First-principles data

## lithia (space group P4_2/mnm, tetragonal), (0 0 1) face, 4.6 Å film
HISS results
valence band maximum below the vacuum level: 6.18 eV

## Ag2H2F5 (space group Immm, orthorhombic), (1 0 0) face, 7.1 Å film
HSE06 results
valence band maximum below the vacuum level: 7.86 eV

## NiRb2Cl5 (space group I4mm, tetragonal), (1 0 0) face, 7.0 Å film
PBEsol results
valence band maximum below the vacuum level: 6.22 eV

## SrCaZnP2 (space group Cmc21), (010) surface, 8.0 Å film
PBEsol results
valence band maximum below the vacuum level: 2.53 eV

## CaSnO3 (space group Pnma), (100) surface, 8.5 Å film
LDA results
valence band maximum below the vacuum level: 6.57 eV
experimental value: CaSnO3 (Pnma): ionisation energy = 8.207 eV (film, 17 nm, in situ UPS)

## LaCuS2 (space group P3m1), (11-20) surface, 8.1 Å film
HSE12 results
valence band maximum below the vacuum level: 4.83 eV

## TaSr2RbO5 (space group Immm, orthorhombic), (0 1 0) face, 6.2 Å film
HSE03+SOC results
valence band maximum below the vacuum level: 5.36 eV

## ordered Cd0.5Hg0.5S (space group R-3m, rhombohedral), (10-10) face, 7.1 Å film
HSEsol results
valence band maximum below the vacuum level: 5.66 eV

## InGaAs2 (space group I-42d), (110) surface, 6.2 Å film
HSE06 results
valence band maximum below the vacuum level: 5.38 eV

## ScRbTe2 (space group R-3m, rhombohedral), (11-20) face, 8.5 Å film
r2SCAN results
valence band maximum below the vacuum level: 4.49 eV

## zirconium dioxide, (001) slab, about 8 Å thick, with Se for the outermost O
SCAN results
valence band maximum below the vacuum level: 6.16 eV

## CsClF2 (space group Pnnm), (010) surface, 7.6 Å film
r2SCAN results
valence band maximum below the vacuum level: 7.30 eV

## Al2SbBi (space group I-42d, tetragonal), (1 1 0) face, 4.4 Å film
HSE06 results
valence band maximum below the vacuum level: 5.26 eV

## KCl2 (space group C2/m, monoclinic), (0 1 0) face, 8.6 Å film
LDA results
valence band maximum below the vacuum level: 6.17 eV

## cerium(III) sulfide, (001) slab, about 8 Å thick
r2SCAN results
valence band maximum below the vacuum level: 3.77 eV

## 2H-WS2 (space group P63/mmc), sheet, 3 layers
r²SCAN+D3(BJ) results
valence band maximum below the vacuum level: 5.34 eV
experimental value: WS2 (R3m): ionisation energy = 5.74 eV (film, 1 layer)